Simulation summary

With PBEsol, we obtain for Zr3CN2 in P-3m1, no. 164 (+0.75% isotropic strain within the (11-20) plane) a N(E) within ~0.2 eV of EF of 0.313 states/eV per atom, a strain-induced change in total energy of 2.141 meV/atom and a mean in-plane normal stress in the tension-positive convention of 3.805 GPa.
Calculations on KScHf2O6 in Amm2, no. 38 with PW91 yield a mean atomic volume of 14.0 A^3/atom.
With HSE06@PBE, we obtain for Ge5SiN8 in Pm, no. 6 (shear strain of +1.2% between the [010] and [001] directions) a calculated VBM–CBM gap of 3.73 eV.
With MACE-MPA-0+D3(BJ) (machine-learned potential), we obtain for Mg2ZnSTe2 in P3m1, no. 156 a lowest zone-center optical phonon frequency (negative if imaginary) of 26.70 cm-1.
With PBEsol, we obtain for fcc rhodium a compression modulus of 286 GPa. Measurements on it find a bulk modulus of 270.4 GPa (298 K, isothermal).
With optB88-vdW, we obtain for Zn2AsBr in R3m, no. 160 (remark: doubtful) an isotropic shear modulus μ (Hill approximation) of 9.58 GPa, an aggregate Young's modulus Y (VRH) of 26.45 GPa, a c11 of 66.51 GPa, a c12 of 52.11 GPa, a c13 of 15.79 GPa and a c33 of 50.15 GPa.
Calculations on 6H-zinc selenide in P63mc, no. 186 (ε_[1-100] = +1.5%, uniaxial) with HSE06+D3(BJ) yield a calculated lowest direct bandgap of 2.478 eV. Experiment gives unstrained ZnSe (F-43m) a band gap of 2.82 eV.
Calculations on IrSn2 in Fm-3m, no. 225 with PET-OMAD-S (machine-learned potential) yield a mean atomic volume of 21.2 A^3/atom. As measured, it has a volume of 21.22 Å³/atom (diffraction).
With PBE, we obtain for tantalum pentoxide (Ta2O5) in Pmmn, no. 59 (+1% isotropic strain within the (001) plane) a strain-induced change in total energy of 3.924 meV/atom and a mean in-plane normal stress in the tension-positive convention of 4.736 GPa.
Calculations on ScLuBiAlO6 in R3, no. 146 with SevenNet-l3i5 (machine-learned potential) yield a mean atomic volume of 12.4 A^3/atom.
Calculations on HfSSe in P2/m, no. 10 (+0.75% isotropic strain within the (100) plane) with PET-OMat-S+D3(BJ) (machine-learned potential) yield a lowest zone-center optical phonon frequency (negative if imaginary) of 60.26 cm-1.
Calculations on TiZrGe in Cmcm (+2.4% biaxial strain in the (001) plane) with RPBE yield a mean atomic volume of 19.5 A^3/atom.